{"formula": "lanthanum niobium oxide LaNbO4", "sg": "#13", "xc": "r2SCAN+D3(BJ)", "calculated minimum vertical band gap [eV]": 4.053, "experiment": "LaNbO4 (monoclinic fergusonite, C2/c): band gap 4.35 eV (powder, UV-vis diffuse reflectance)"}
{"formula": "calcium magnesium oxide CaMgO2", "sg": "#59", "case": "+0.8% (001) biaxial strain", "xc": "HSE06", "calculated minimum vertical band gap [eV]": 5.838}
{"formula": "cesium indium bromide CsIn3Br4", "sg": "#65", "xc": "LDA", "calculated minimum vertical band gap [eV]": 1.711}
{"formula": "Bi3S3O2", "sg": "#139", "case": "+2.4% (001) biaxial strain", "xc": "DSH", "calculated minimum vertical band gap [eV]": 0.788}
{"formula": "magnesium cadmium zinc oxide Mg5CdZn2O8", "sg": "#123", "xc": "DD-r2SCANH", "calculated minimum vertical band gap [eV]": 5.385}
{"formula": "ordered AlAs0.5Sb0.5", "sg": "#21", "xc": "TPSSh", "calculated minimum vertical band gap [eV]": 1.687}
{"formula": "rubidium scandium chloride Rb2ScCl5", "sg": "#123", "case": "in the Cs2ScCl5 lattice", "xc": "HSE06", "calculated minimum vertical band gap [eV]": 5.075}
{"formula": "Bi3SbO4F4", "sg": "Cm", "xc": "HSE06+D3(BJ)", "calculated minimum vertical band gap [eV]": 4.407, "arithmetic mean of the Voigt and Reuss shear moduli [GPa]": 29.73, "E_VRH [GPa]": 74.14, "Poisson's ratio ν_H in the Hill approximation": 0.247}
{"formula": "Li-Hf-Pd-Ga compound LiHfPdGa", "sg": "#216", "case": "in the LiTiPdGa lattice", "xc": "HSE06", "calculated minimum vertical band gap [eV]": 2.046}
{"formula": "N", "sg": "#194", "case": "[11-20] axis strained by +4.5%, remaining dimensions unchanged", "xc": "DD-PBE0", "calculated minimum vertical band gap [eV]": 14.75, "experiment": "N2 (Pa-3): optical gap 8.5 eV (film, 6 K, VUV absorption)"}
{"formula": "ordered In0.25Al0.75Sb", "sg": "#121", "case": "+2% (100) biaxial strain, out-of-plane dimension fixed", "xc": "DD-r2SCANH", "calculated minimum vertical band gap [eV]": 1.457}
{"formula": "lanthanum copper tin selenide La3CuSnSe7", "sg": "#173", "case": "-2.4% (0001) biaxial strain", "xc": "optB86b-vdW", "calculated minimum vertical band gap [eV]": 1.150}